Relaxed structures from a DFT study of interstitial Fe in Si3N4 (P31c)

They can include metastable forms and reference structures, such as a clean host or a free molecule. Learned potentials proposed many of the starting structures, and made any amorphous part.

A periodic cell (FeN48Si36, charge +4, net moment 4 μB), relaxed in DD-RSH-CAM with forces of up to 0.20 eV/Å left:
85
Lattice="3.8763 -6.7139 5.6197 -7.7525 0 5.6197 -3.8763 -6.7139 -5.6197" pbc="T T T"
N -3.856 -6.72 -4.036
N -2.545 -8.864 -2.585
N -6.306 -6.686 -2.626
N -2.591 -4.644 -2.634
N -1.693 -11.128 -1.306
N -5.003 -9.341 -1.294
N -8.774 -6.386 -1.297
N -1.039 -6.407 -1.304
N -5.538 -4.406 -1.306
N -1.166 -2.62 -1.31
Si -3.544 -8.411 -1.174
N -3.866 -6.727 -1.185
Si -5.488 -6.133 -1.205
Si -2.577 -5.587 -1.18
Si -6.189 -9.597 -0.062
Si -7.943 -7.276 -0.065
Si -1.387 -10.016 -0.024
Si -0.248 -7.237 -0.024
Si -5.197 -3.299 -0.017
Si -2.295 -2.895 -0.011
N -2.618 -8.827 0.205
N -6.316 -6.747 0.182
N -2.679 -4.583 0.2
N -1.123 -10.765 1.506
N -1.013 -7.073 1.511
N -5.04 -4.127 1.518
N -1.658 -2.323 1.516
Si 0.319 -11.725 1.621
N -5.772 -9.019 1.601
Si -10.337 -7.864 1.597
Si -2.558 -7.853 1.641
Si -5.516 -7.256 1.613
N -8.672 -7.207 1.597
Si -3.561 -5.017 1.628
Si -1.621 -0.594 1.612
N -3.885 -6.733 1.686
N -3.848 -11.201 2.462
N -7.75 -4.453 2.457
N -0.021 -4.487 2.462
Si -4.064 -12.888 2.782
Si -2.277 -10.543 2.798
Si -5.144 -10.169 2.802
Si -0.24 -6.175 2.789
Si -8.002 -6.083 2.808
Si 1.518 -3.879 2.803
Si -6.173 -3.818 2.777
Si -9.116 -3.437 2.791
Si -1.37 -3.449 2.79
Fe -7.79 -8.889 2.906
N -6.529 -11.225 3.028
N -2.709 -8.868 3.008
N -6.4 -6.779 3.047
N 1.424 -6.649 2.983
N -2.625 -4.624 3.014
N -6.546 -2.141 2.995
N -5.025 -9.337 4.323
N -1.025 -6.429 4.319
N -5.583 -4.422 4.326
Si -6.427 -12.3 4.425
Si 2.239 -6.149 4.423
Si -2.529 -5.595 4.438
Si -7.451 -1.715 4.402
Si -3.541 -8.443 4.461
Si -5.532 -6.143 4.461
N -3.882 -6.721 4.557
N -7.76 -8.956 5.044
N -3.871 -2.237 5.231
N 0.012 -8.962 5.324
Si -5.224 -3.244 5.547
Si -6.159 -9.635 5.583
Si -0.206 -7.28 5.597
N -6.559 -11.298 5.805
N -2.602 -8.844 5.822
N -6.357 -6.75 5.823
N 1.444 -6.76 5.802
N -2.66 -4.564 5.806
N -6.5 -2.1 5.788
N -5.632 -9.037 7.119
N -1.02 -7.003 7.129
Si -2.494 -7.873 7.234
Si -5.574 -7.324 7.241
N -3.882 -6.707 7.204
Si -3.515 -4.967 7.223
N -4.929 -3.91 7.209
N -3.868 -6.71 9.934

A periodic cell (FeN48Si36, net moment 4 μB), relaxed in DD-RSH-CAM with forces of up to 0.10 eV/Å left:
85
Lattice="3.8763 -6.7139 5.6197 -7.7525 0 5.6197 -3.8763 -6.7139 -5.6197" pbc="T T T"
N -3.894 -6.712 -3.984
N -2.734 -8.848 -2.614
N -6.343 -6.676 -2.603
N -2.625 -4.614 -2.603
N -1.694 -11.121 -1.254
N -5.052 -9.329 -1.272
N -8.782 -6.426 -1.274
N -1.032 -6.405 -1.255
N -5.565 -4.395 -1.277
N -1.17 -2.625 -1.277
Si -3.581 -8.406 -1.168
N -3.884 -6.707 -1.168
Si -5.51 -6.125 -1.183
Si -2.565 -5.588 -1.168
Si -1.353 -9.991 0.021
Si -6.168 -9.619 0.01
Si -0.225 -7.266 0.021
Si -7.974 -7.247 0.009
Si -5.22 -3.276 0.003
Si -2.311 -2.885 0.003
N -2.622 -8.814 0.204
N -6.329 -6.736 0.201
N -2.688 -4.567 0.21
N -1.177 -10.823 1.543
N -5.529 -9.02 1.527
N -8.811 -6.991 1.527
N -1.033 -7.002 1.543
N -5.038 -4.097 1.532
N -1.691 -2.317 1.533
Si 0.303 -11.729 1.639
Si -10.345 -7.836 1.623
Si -2.557 -7.832 1.639
Si -5.491 -7.269 1.623
N -3.867 -6.705 1.636
Si -3.56 -5.006 1.642
Si -1.643 -0.582 1.641
Fe -7.754 -8.954 2.373
N -3.887 -11.184 2.525
N -7.757 -4.489 2.524
N 0.01 -4.474 2.526
Si -4.115 -12.866 2.811
Si -2.317 -10.541 2.816
Si -5.242 -10.153 2.837
Si -7.974 -6.177 2.838
Si -0.218 -6.155 2.817
Si -6.186 -3.845 2.811
Si 1.582 -3.817 2.837
Si -9.1 -3.452 2.816
Si -1.333 -3.436 2.812
N -6.483 -11.372 3.005
N -2.685 -8.854 3.017
N 1.426 -6.683 3.017
N -6.298 -6.645 3.007
N -2.61 -4.603 3.017
N -6.558 -2.156 3.018
N -1.025 -6.417 4.343
N -5.556 -4.394 4.346
N -5.033 -9.337 4.364
Si -2.551 -5.6 4.437
Si -7.452 -1.711 4.437
Si -6.44 -12.327 4.452
Si -3.558 -8.419 4.453
N -3.868 -6.717 4.452
Si -5.491 -6.129 4.453
Si 2.24 -6.143 4.452
N -0.002 -8.954 5.318
N -7.755 -8.954 5.41
N -3.879 -2.24 5.418
Si -6.182 -9.606 5.64
Si -0.228 -7.275 5.622
Si -5.248 -3.283 5.629
N -6.567 -11.293 5.824
N -2.613 -8.824 5.829
N -6.324 -6.756 5.824
N 1.417 -6.76 5.829
N -2.67 -4.585 5.821
N -6.514 -2.115 5.822
N -5.051 -4.139 7.143
N -5.549 -9.037 7.162
N -1.03 -7.022 7.153
Si -3.552 -5.044 7.241
Si -2.556 -7.848 7.261
Si -5.504 -7.302 7.258
N -3.874 -6.733 7.256
N -3.884 -6.725 10.071

A periodic cell (FeN48Si36, charge -1, net moment 3 μB), relaxed in HSE06 with forces of up to 0.10 eV/Å left:
85
Lattice="3.8763 -6.7139 5.6197 -7.7525 0 5.6197 -3.8763 -6.7139 -5.6197" pbc="T T T"
N -3.903 -6.721 -3.952
N -2.67 -8.867 -2.587
N -6.4 -6.622 -2.61
N -2.634 -4.612 -2.597
N -1.69 -11.131 -1.272
N -5.037 -9.323 -1.311
N -1.03 -6.4 -1.262
N -5.581 -4.372 -1.296
N -1.171 -2.642 -1.278
Si -3.578 -8.406 -1.155
N -3.898 -6.702 -1.168
N -8.748 -6.495 -1.178
Si -5.541 -6.101 -1.202
Si -2.572 -5.587 -1.162
Si -1.35 -9.993 0.003
Si -6.097 -9.62 0.04
Si -0.229 -7.275 0.011
Si -5.245 -3.256 -0.017
Si -2.321 -2.869 -0.004
Si -7.913 -7.288 0.056
N -2.588 -8.793 0.19
N -6.32 -6.667 0.219
N -2.67 -4.555 0.212
N -5.22 -8.918 1.355
N -1.195 -10.809 1.536
N -1.024 -7.022 1.535
N -5.038 -4.072 1.523
N -1.703 -2.299 1.53
Si -10.347 -7.857 1.643
Si -2.57 -7.829 1.642
Si -5.434 -7.25 1.585
N -8.767 -7.082 1.594
N -3.83 -6.646 1.648
Si -3.551 -4.966 1.645
Si 0.276 -11.725 1.655
Si -1.685 -0.554 1.661
Fe -7.64 -9.013 2.303
N -3.971 -11.112 2.518
N -7.757 -4.478 2.502
N -0.02 -4.485 2.501
Si -4.251 -12.777 2.838
Si -2.39 -10.527 2.798
Si -5.523 -10.092 2.782
Si -7.964 -6.155 2.836
Si -0.227 -6.174 2.813
Si 1.548 -3.857 2.823
Si -6.182 -3.814 2.799
Si -9.115 -3.444 2.806
Si -1.357 -3.432 2.801
N -6.289 -11.747 3.028
N -2.653 -8.824 3.03
N -6.313 -6.695 3.001
N 1.421 -6.688 3.02
N -2.634 -4.575 3.037
N -6.569 -2.137 3.021
N -1.032 -6.413 4.338
N -5.557 -4.398 4.329
N -5.047 -9.34 4.364
Si -3.586 -8.432 4.436
N -3.876 -6.715 4.444
Si -5.498 -6.143 4.444
Si -6.408 -12.436 4.539
Si 2.24 -6.156 4.457
Si -2.559 -5.594 4.452
Si -7.455 -1.736 4.457
N -7.75 -8.962 5.314
N -0.011 -8.945 5.298
N -3.835 -2.272 5.436
Si -6.173 -9.621 5.62
Si -0.245 -7.264 5.635
Si -5.226 -3.299 5.634
N -6.575 -11.314 5.846
N -2.641 -8.815 5.832
N -6.341 -6.737 5.822
N 1.399 -6.742 5.831
N -2.63 -4.591 5.838
N -6.506 -2.137 5.838
N -5.581 -9.029 7.16
Si -5.499 -7.281 7.246
N -1.037 -7.041 7.158
N -3.896 -6.691 7.244
N -5.084 -4.15 7.15
Si -2.587 -7.81 7.255
Si -3.494 -4.938 7.328
N -3.906 -6.774 10.144

A periodic cell (FeN48Si36, net moment 4 μB), relaxed in HSE06:
85
Lattice="3.8763 -6.7139 5.6197 -7.7525 0 5.6197 -3.8763 -6.7139 -5.6197" pbc="T T T"
N -3.902 -6.712 -3.953
N -2.703 -8.858 -2.578
N -6.356 -6.688 -2.575
N -2.661 -4.606 -2.58
N -1.689 -11.115 -1.25
N -8.802 -6.416 -1.26
N -1.078 -6.447 -1.271
N -5.588 -4.412 -1.26
N -1.198 -2.578 -1.278
N -5.07 -9.329 -1.249
Si -2.61 -5.6 -1.16
Si -3.591 -8.424 -1.146
N -3.912 -6.727 -1.149
Si -5.539 -6.145 -1.146
Si -1.365 -9.989 0.024
Si -6.211 -9.614 0.022
Si -8.011 -7.285 0.017
Si -0.243 -7.254 0.044
Si -5.231 -3.29 0.016
Si -2.299 -2.914 0.046
N -2.646 -8.83 0.232
N -6.363 -6.759 0.233
N -2.754 -4.594 0.225
N -5.587 -9.044 1.549
N -1.184 -10.813 1.552
Si -5.53 -7.314 1.65
N -8.802 -7.016 1.553
N -1.051 -7.036 1.574
N -5.07 -4.111 1.553
N -1.712 -2.318 1.577
Si 0.286 -11.727 1.652
Si -2.583 -7.851 1.665
Si -10.336 -7.827 1.668
N -3.903 -6.733 1.667
Si -3.602 -5.033 1.669
Si -1.655 -0.583 1.665
N -3.897 -11.2 2.519
N -7.776 -4.484 2.606
N -0.02 -4.486 2.613
Si -4.124 -12.883 2.827
Si -2.328 -10.553 2.829
Si -5.239 -10.161 2.829
Si -7.99 -6.193 2.832
Si -6.188 -3.819 2.833
Si 1.556 -3.833 2.846
Si -1.375 -3.45 2.849
Si -9.146 -3.44 2.832
Si -0.244 -6.177 2.85
N -6.512 -11.323 3.045
N -2.698 -8.869 3.043
N -6.348 -6.712 3.036
N 1.408 -6.69 3.043
N -2.649 -4.622 3.043
N -6.56 -2.138 3.038
N -5.548 -4.42 4.35
N -5.054 -9.343 4.362
N -1.054 -6.441 4.373
Si -6.452 -12.305 4.473
Si -3.577 -8.434 4.473
N -3.888 -6.734 4.472
Si -5.515 -6.17 4.456
Si 2.229 -6.136 4.473
Si -2.576 -5.608 4.474
Si -7.448 -1.685 4.456
Fe -7.764 -4.495 5.197
N -7.775 -8.944 5.347
N -3.911 -2.259 5.347
N -0.001 -8.971 5.35
Si -6.203 -9.599 5.637
Si -0.234 -7.286 5.644
Si -5.27 -3.29 5.663
N -6.321 -6.786 5.845
N -6.505 -2.066 5.842
N -6.568 -11.288 5.854
N -2.634 -8.839 5.852
N 1.408 -6.749 5.853
N -2.698 -4.589 5.855
N -5.575 -9.041 7.169
N -1.044 -7.028 7.169
N -5.049 -4.102 7.191
Si -2.571 -7.842 7.271
Si -5.512 -7.307 7.289
N -3.887 -6.723 7.286
Si -3.577 -5.021 7.288
N -3.893 -6.707 10.091

A periodic cell (FeN48Si36, charge -4), relaxed in HSE06 with forces of up to 0.12 eV/Å left:
85
Lattice="3.8763 -6.7139 5.6197 -7.7525 0 5.6197 -3.8763 -6.7139 -5.6197" pbc="T T T"
N -3.958 -6.701 -3.947
N -2.734 -8.849 -2.582
N -6.38 -6.707 -2.559
N -2.681 -4.594 -2.552
N -1.68 -11.123 -1.256
N -5.577 -4.38 -1.274
N -5.081 -9.341 -1.245
N -3.956 -6.72 -1.199
N -8.799 -6.441 -1.25
N -1.187 -6.413 -1.196
N -1.182 -2.675 -1.24
Si -3.606 -8.408 -1.139
Si -5.564 -6.13 -1.128
Si -2.655 -5.575 -1.091
Si -1.317 -9.977 -0.01
Si -5.21 -3.16 -0.049
Si -2.372 -2.914 0.008
Si -6.229 -9.599 0.065
Si -7.997 -7.253 0.093
N -2.614 -8.879 0.187
N -6.361 -6.72 0.247
N -2.802 -4.552 0.265
N -1.159 -10.786 1.536
N -0.934 -7.093 1.517
N -8.962 -6.928 1.494
N -3.76 -6.778 1.463
N -4.923 -3.611 1.522
N -1.745 -2.314 1.548
N -5.609 -9.108 1.572
Si -10.393 -7.814 1.649
Si -2.498 -7.837 1.582
Si 0.301 -11.731 1.681
Si -1.689 -0.585 1.677
Si -5.498 -7.083 1.831
Si -3.82 -5.01 1.784
N -3.877 -11.23 2.527
N -0.017 -4.48 2.527
N -5.292 -5.539 2.63
N -7.76 -4.615 2.559
Si -4.139 -12.911 2.835
Si -2.318 -10.533 2.816
Si -5.239 -10.202 2.796
Si -0.214 -6.193 2.793
Si -6.117 -4.003 2.822
Si 1.546 -3.819 2.848
Si -1.4 -3.458 2.832
Si -7.965 -6.398 2.91
Si -9.055 -3.54 2.85
N -2.686 -8.856 2.992
N -6.635 -2.207 3.024
N -6.493 -11.387 3.051
N 1.421 -6.719 3.112
N -2.663 -4.589 3.056
Fe -6.559 -7.94 3.411
N -5.06 -9.35 4.342
N -1.026 -6.361 4.345
Si -5.563 -6.183 4.312
Si -3.598 -8.353 4.394
Si -6.45 -12.352 4.487
N -3.846 -6.697 4.531
Si 2.241 -6.144 4.5
Si -2.585 -5.579 4.464
N -5.726 -4.357 4.539
Si -7.464 -1.766 4.457
N 0.018 -8.867 5.148
N -7.703 -8.951 5.265
N -3.928 -2.229 5.4
Si -7.827 -7.189 5.51
Si -0.242 -7.237 5.605
Si -6.16 -9.62 5.669
Si -5.291 -3.271 5.706
N -2.655 -8.777 5.764
N -6.575 -11.302 5.853
N 1.389 -6.693 5.888
N -2.702 -4.586 5.864
N -6.577 -2.112 5.887
N -6.277 -6.627 6.014
N -5.545 -9.072 7.198
N -1.044 -7.051 7.158
Si -2.579 -7.912 7.275
Si -5.502 -7.308 7.327
N -3.867 -6.742 7.338
Si -3.581 -5.042 7.283
N -5.023 -4.065 7.25
N -3.896 -6.75 10.129

A periodic cell (FeN48Si36, net moment 2 μB), relaxed in DD-RSH-CAM with forces of up to 0.13 eV/Å left:
85
Lattice="3.8763 -6.7139 5.6197 -7.7525 0 5.6197 -3.8763 -6.7139 -5.6197" pbc="T T T"
N -3.899 -6.716 -3.963
N -2.701 -8.869 -2.585
N -6.35 -6.677 -2.576
N -2.647 -4.612 -2.585
N -1.209 -2.475 -1.352
N -1.712 -11.118 -1.252
N -5.05 -9.379 -1.252
N -8.796 -6.414 -1.254
N -5.58 -4.411 -1.251
Si -3.591 -8.441 -1.155
N -3.908 -6.752 -1.171
N -1.046 -6.38 -1.224
Si -5.526 -6.142 -1.15
Si -2.624 -5.597 -1.149
Si -1.372 -9.996 0.025
Si -6.2 -9.624 0.02
Si -7.994 -7.268 0.022
Si -0.259 -7.289 0.045
Si -5.168 -3.3 0.032
Si -2.204 -3.01 0.044
N -2.639 -8.825 0.225
N -6.35 -6.76 0.233
N -2.938 -4.623 0.206
N -1.181 -10.812 1.554
N -5.594 -9.05 1.551
N -1.056 -7.051 1.573
N -8.809 -7.025 1.557
N -5.094 -4.111 1.593
N -1.719 -2.307 1.595
Si 0.289 -11.73 1.654
Si -2.594 -7.858 1.666
Si -10.349 -7.842 1.658
Si -5.542 -7.321 1.66
N -3.921 -6.756 1.688
Si -3.648 -5.053 1.685
Si -1.658 -0.585 1.662
N -3.892 -11.198 2.535
N -0.012 -4.489 2.489
N -7.792 -4.467 2.594
Si -4.115 -12.881 2.828
Si -2.32 -10.559 2.843
Si -5.232 -10.163 2.829
Si -8.006 -6.165 2.837
Si -0.244 -6.178 2.838
Si -6.218 -3.807 2.844
Si 1.561 -3.837 2.839
Si -1.377 -3.457 2.824
Si -9.15 -3.415 2.826
N -6.505 -11.327 3.034
N -2.705 -8.877 3.039
N -6.364 -6.696 3.041
N 1.411 -6.668 3.034
N -2.638 -4.647 3.028
N -6.545 -2.124 3.032
N -5.054 -9.336 4.359
N -1.032 -6.429 4.37
N -5.627 -4.414 4.396
Si -7.452 -1.663 4.429
Si -6.442 -12.297 4.468
Si -3.564 -8.439 4.475
N -3.896 -6.734 4.478
Si -5.527 -6.169 4.462
Si 2.232 -6.141 4.475
Si -2.568 -5.619 4.469
N -7.777 -8.959 5.334
N -3.89 -2.241 5.344
N 0.056 -8.985 5.378
Fe -7.74 -4.464 5.407
Si -6.205 -9.607 5.626
Si -0.209 -7.31 5.644
Si -5.226 -3.27 5.657
N -6.572 -11.285 5.85
N -2.595 -8.832 5.836
N -2.71 -4.59 5.841
N -6.533 -2.122 5.841
N -6.365 -6.733 5.862
N 1.414 -6.732 5.857
N -5.589 -9.029 7.145
N -1.036 -7.019 7.166
N -5.041 -4.092 7.184
Si -2.556 -7.843 7.257
Si -5.517 -7.3 7.289
N -3.887 -6.726 7.277
Si -3.574 -5.026 7.28
N -3.88 -6.687 10.091

A periodic cell (FeN48Si36, net moment 4 μB), relaxed in DD-RSH-CAM with forces of up to 0.14 eV/Å left:
85
Lattice="3.8763 -6.7139 5.6197 -7.7525 0 5.6197 -3.8763 -6.7139 -5.6197" pbc="T T T"
N -3.902 -6.714 -3.959
N -2.711 -8.86 -2.586
N -6.353 -6.679 -2.582
N -2.655 -4.611 -2.585
N -8.8 -6.417 -1.255
N -1.073 -6.446 -1.263
N -5.589 -4.409 -1.257
N -1.198 -2.576 -1.276
N -1.688 -11.116 -1.247
N -5.074 -9.33 -1.245
Si -3.593 -8.425 -1.152
N -3.91 -6.728 -1.154
Si -5.536 -6.144 -1.15
Si -2.61 -5.602 -1.163
Si -1.366 -9.989 0.027
Si -6.211 -9.613 0.028
Si -8.006 -7.284 0.021
Si -0.245 -7.265 0.049
Si -5.231 -3.288 0.02
Si -2.305 -2.915 0.047
N -2.64 -8.821 0.225
N -6.357 -6.764 0.227
N -2.76 -4.593 0.218
N -1.188 -10.815 1.554
N -5.586 -9.044 1.555
Si -5.529 -7.314 1.648
N -8.8 -7.016 1.557
N -1.051 -7.036 1.577
N -5.073 -4.111 1.555
N -1.712 -2.32 1.576
Si 0.283 -11.729 1.651
Si -10.336 -7.828 1.662
Si -2.584 -7.85 1.662
N -3.904 -6.734 1.662
Si -3.602 -5.034 1.663
Si -1.654 -0.585 1.662
N -3.898 -11.201 2.532
N -7.776 -4.484 2.629
N -0.021 -4.487 2.634
Si -4.124 -12.881 2.832
Si -2.331 -10.555 2.832
Si -5.24 -10.164 2.833
Si -7.991 -6.192 2.838
Si -6.189 -3.82 2.836
Si -9.144 -3.439 2.836
Si -0.243 -6.176 2.853
Si 1.552 -3.833 2.852
Si -1.371 -3.448 2.851
N -6.509 -11.331 3.039
N -2.709 -8.872 3.037
N -6.345 -6.701 3.032
N 1.411 -6.683 3.034
N -2.641 -4.626 3.034
N -6.569 -2.141 3.03
N -5.056 -9.343 4.363
N -1.055 -6.443 4.373
N -5.551 -4.416 4.355
Si -6.452 -12.307 4.47
Si -3.578 -8.434 4.469
N -3.888 -6.735 4.468
Si -5.511 -6.167 4.453
Si 2.228 -6.138 4.47
Si -2.577 -5.609 4.468
Si -7.447 -1.682 4.452
Fe -7.757 -4.5 5.193
N -0.005 -8.969 5.366
N -7.774 -8.95 5.358
N -3.907 -2.256 5.361
Si -6.204 -9.6 5.639
Si -0.236 -7.286 5.647
Si -5.258 -3.288 5.668
N -6.577 -11.287 5.849
N -2.628 -8.832 5.845
N -6.325 -6.785 5.838
N 1.408 -6.757 5.848
N -2.704 -4.587 5.847
N -6.496 -2.065 5.833
N -5.574 -9.043 7.17
N -1.044 -7.026 7.173
N -5.051 -4.101 7.196
Si -2.572 -7.84 7.268
Si -5.513 -7.307 7.282
N -3.889 -6.722 7.281
Si -3.578 -5.021 7.282
N -3.893 -6.707 10.087

A periodic cell (FeN48Si36, charge -1, net moment 3 μB), relaxed in DD-RSH-CAM with forces of up to 0.11 eV/Å left:
85
Lattice="3.8763 -6.7139 5.6197 -7.7525 0 5.6197 -3.8763 -6.7139 -5.6197" pbc="T T T"
N -3.901 -6.722 -3.958
N -2.677 -8.87 -2.592
N -6.395 -6.616 -2.616
N -2.625 -4.621 -2.605
N -1.691 -11.13 -1.268
N -5.04 -9.323 -1.312
N -1.028 -6.401 -1.262
N -5.581 -4.372 -1.296
N -1.174 -2.641 -1.276
Si -3.58 -8.407 -1.157
N -3.897 -6.702 -1.174
N -8.746 -6.494 -1.177
Si -5.54 -6.101 -1.205
Si -2.572 -5.589 -1.165
Si -1.35 -9.99 0.006
Si -6.098 -9.614 0.044
Si -0.227 -7.275 0.013
Si -5.242 -3.256 -0.014
Si -2.322 -2.871 -0.002
Si -7.915 -7.287 0.056
N -2.582 -8.786 0.184
N -6.318 -6.679 0.211
N -2.681 -4.554 0.204
N -5.222 -8.913 1.351
N -1.194 -10.809 1.537
N -1.022 -7.02 1.537
N -5.041 -4.071 1.527
N -1.702 -2.301 1.53
Si -10.347 -7.857 1.641
Si -2.568 -7.827 1.638
Si -5.427 -7.251 1.576
N -8.765 -7.077 1.596
N -3.827 -6.643 1.643
Si -3.552 -4.966 1.642
Si 0.276 -11.727 1.651
Si -1.682 -0.555 1.658
Fe -7.672 -8.998 2.352
N -3.969 -11.115 2.532
N -7.755 -4.476 2.517
N -0.022 -4.484 2.518
Si -4.248 -12.781 2.839
Si -2.389 -10.524 2.8
Si -5.51 -10.103 2.784
Si -0.227 -6.172 2.817
Si -7.963 -6.15 2.837
Si 1.545 -3.861 2.824
Si -6.183 -3.813 2.804
Si -9.114 -3.443 2.808
Si -1.359 -3.433 2.804
N -6.285 -11.759 3.022
N -2.664 -8.824 3.022
N -6.313 -6.695 2.994
N 1.423 -6.678 3.014
N -2.629 -4.583 3.03
N -6.576 -2.138 3.015
N -1.032 -6.414 4.34
N -5.556 -4.398 4.332
N -5.042 -9.343 4.367
Si -3.584 -8.431 4.435
N -3.877 -6.715 4.439
Si -5.499 -6.145 4.44
Si -6.408 -12.438 4.532
Si 2.241 -6.156 4.454
Si -2.561 -5.592 4.451
Si -7.456 -1.736 4.453
N -7.749 -8.961 5.328
N -0.011 -8.945 5.313
N -3.838 -2.27 5.459
Si -6.174 -9.622 5.62
Si -0.244 -7.265 5.635
Si -5.228 -3.299 5.639
N -6.585 -11.313 5.838
N -2.629 -8.806 5.826
N 1.403 -6.753 5.825
N -6.337 -6.749 5.816
N -2.642 -4.584 5.831
N -6.501 -2.129 5.832
N -5.58 -9.033 7.16
Si -5.497 -7.282 7.244
N -1.036 -7.039 7.157
N -3.896 -6.693 7.239
N -5.093 -4.153 7.15
Si -2.586 -7.807 7.253
Si -3.493 -4.937 7.327
N -3.906 -6.775 10.138

A periodic cell (FeN48Si36, charge -2), relaxed in DD-RSH-CAM with forces of up to 0.17 eV/Å left:
85
Lattice="3.8763 -6.7139 5.6197 -7.7525 0 5.6197 -3.8763 -6.7139 -5.6197" pbc="T T T"
N -4.041 -6.743 -3.939
N -2.717 -8.787 -2.642
N -6.368 -6.676 -2.618
N -2.724 -4.52 -2.496
N -8.741 -6.513 -1.425
N -1.706 -11.091 -1.265
N -5.045 -9.332 -1.256
N -5.608 -4.415 -1.27
Si -3.561 -8.4 -1.206
N -3.889 -6.704 -1.155
N -1.029 -6.389 -1.182
Si -5.533 -6.16 -1.187
N -1.184 -2.64 -1.242
Si -2.581 -5.589 -1.144
Si -1.358 -9.984 0.028
Si -6.212 -9.587 0.019
Si -8.025 -7.271 0.029
Si -5.257 -3.304 0.011
Si -2.346 -2.913 0.016
Si -0.232 -7.262 0.063
N -2.627 -8.804 0.211
N -6.308 -6.794 0.187
N -2.71 -4.591 0.252
Fe -9.108 -5.74 1.132
N -1.156 -10.813 1.543
Si -10.226 -7.583 1.52
N -5.592 -9.046 1.568
Si -2.578 -7.837 1.649
N -1.039 -7.013 1.578
N -5.072 -4.115 1.552
N -1.782 -2.342 1.552
Si -1.714 -0.612 1.639
Si 0.331 -11.822 1.682
Si -5.544 -7.308 1.65
N -3.895 -6.726 1.669
Si -3.588 -5.027 1.674
N -8.384 -7.487 1.786
N -3.89 -11.174 2.487
N -7.818 -4.54 2.53
N -0.007 -4.452 2.529
Si -4.11 -12.868 2.741
Si -2.313 -10.551 2.803
Si -5.264 -10.187 2.848
Si -0.225 -6.133 2.829
Si -6.235 -3.868 2.829
Si 1.563 -3.741 2.811
Si -1.364 -3.429 2.832
Si -7.941 -6.306 2.924
Si -9.145 -3.454 2.853
N -2.683 -8.858 3.03
N 1.411 -6.669 3.037
N -2.632 -4.615 3.049
N -6.612 -2.178 3.015
N -6.492 -11.378 3.105
N -6.252 -6.64 3.076
N -1.041 -6.407 4.34
N -5.046 -9.318 4.36
N -5.594 -4.4 4.372
Si -3.568 -8.417 4.454
N -3.858 -6.713 4.497
Si -5.478 -6.119 4.499
Si 2.244 -6.122 4.464
Si -2.56 -5.583 4.488
Si -7.456 -1.725 4.485
Si -6.343 -12.469 4.634
N -0.038 -8.983 5.309
N -3.891 -2.265 5.265
N -7.763 -8.934 5.358
Si -6.188 -9.559 5.647
Si -0.252 -7.297 5.59
Si -5.239 -3.253 5.649
N -2.643 -8.841 5.839
N 1.374 -6.77 5.808
N -6.524 -2.136 5.848
N -6.534 -11.223 5.871
N -6.324 -6.757 5.863
N -2.678 -4.575 5.872
N -1.051 -7.036 7.102
N -5.561 -9.019 7.189
N -5.032 -4.093 7.178
Si -2.576 -7.852 7.274
Si -5.502 -7.287 7.297
N -3.879 -6.716 7.286
Si -3.553 -5.008 7.331
N -3.905 -6.742 10.088

A periodic cell (FeN48Si36, charge -2), relaxed in DD-RSH-CAM with forces of up to 0.15 eV/Å left:
85
Lattice="3.8763 -6.7139 5.6197 -7.7525 0 5.6197 -3.8763 -6.7139 -5.6197" pbc="T T T"
N -4.041 -6.733 -3.957
N -2.695 -8.779 -2.64
N -6.366 -6.679 -2.612
N -2.769 -4.452 -2.46
N -8.723 -6.488 -1.362
N -1.708 -11.09 -1.265
N -5.026 -9.342 -1.257
N -5.614 -4.416 -1.263
Si -3.55 -8.397 -1.206
N -3.88 -6.701 -1.168
N -1.026 -6.388 -1.191
Si -5.517 -6.157 -1.194
Si -2.574 -5.581 -1.161
N -1.177 -2.634 -1.23
Si -1.359 -9.987 0.033
Si -6.183 -9.62 0.016
Si -7.952 -7.353 -0.002
Si -5.258 -3.303 0.017
Si -2.346 -2.918 0.019
Si -0.235 -7.255 0.058
N -2.631 -8.806 0.214
N -6.284 -6.816 0.173
N -2.702 -4.597 0.257
Fe -9.089 -5.723 1.084
N -1.164 -10.811 1.549
N -5.593 -9.057 1.569
Si -2.58 -7.838 1.65
Si -10.221 -7.572 1.554
N -1.043 -7.012 1.576
N -5.074 -4.118 1.554
N -1.777 -2.339 1.555
Si -1.714 -0.606 1.635
Si 0.336 -11.806 1.708
N -8.356 -7.509 1.697
Si -5.548 -7.317 1.656
N -3.899 -6.729 1.67
Si -3.589 -5.03 1.672
N -3.892 -11.178 2.503
N -7.821 -4.514 2.527
N -0.004 -4.452 2.526
Si -4.11 -12.868 2.766
Si -2.314 -10.547 2.809
Si -0.23 -6.133 2.83
Si -6.238 -3.862 2.831
Si 1.567 -3.74 2.811
Si -1.364 -3.433 2.83
Si -5.266 -10.192 2.855
Si -7.991 -6.292 2.881
Si -9.155 -3.44 2.861
N -2.689 -8.856 3.034
N 1.407 -6.665 3.035
N -6.602 -2.169 3.026
N -6.49 -11.388 3.109
N -6.282 -6.639 3.061
N -2.632 -4.619 3.05
N -1.047 -6.416 4.343
N -5.051 -9.322 4.366
N -5.605 -4.4 4.373
Si -3.574 -8.418 4.457
N -3.874 -6.715 4.489
Si -5.5 -6.12 4.484
Si 2.233 -6.12 4.465
Si -2.567 -5.593 4.486
Si -7.453 -1.722 4.494
Si -6.374 -12.466 4.637
N -3.86 -2.314 5.216
N -0.04 -8.981 5.326
N -7.77 -8.93 5.357
Si -0.259 -7.296 5.605
Si -5.237 -3.258 5.645
Si -6.198 -9.553 5.654
N -2.644 -8.836 5.842
N 1.365 -6.764 5.812
N -6.498 -2.111 5.848
N -6.56 -11.215 5.876
N -6.327 -6.756 5.859
N -2.659 -4.598 5.88
N -1.054 -7.034 7.127
N -5.566 -9.011 7.19
N -5.024 -4.089 7.177
Si -2.581 -7.853 7.28
Si -5.508 -7.282 7.294
N -3.882 -6.717 7.284
Si -3.55 -5.015 7.331
N -3.919 -6.743 10.078
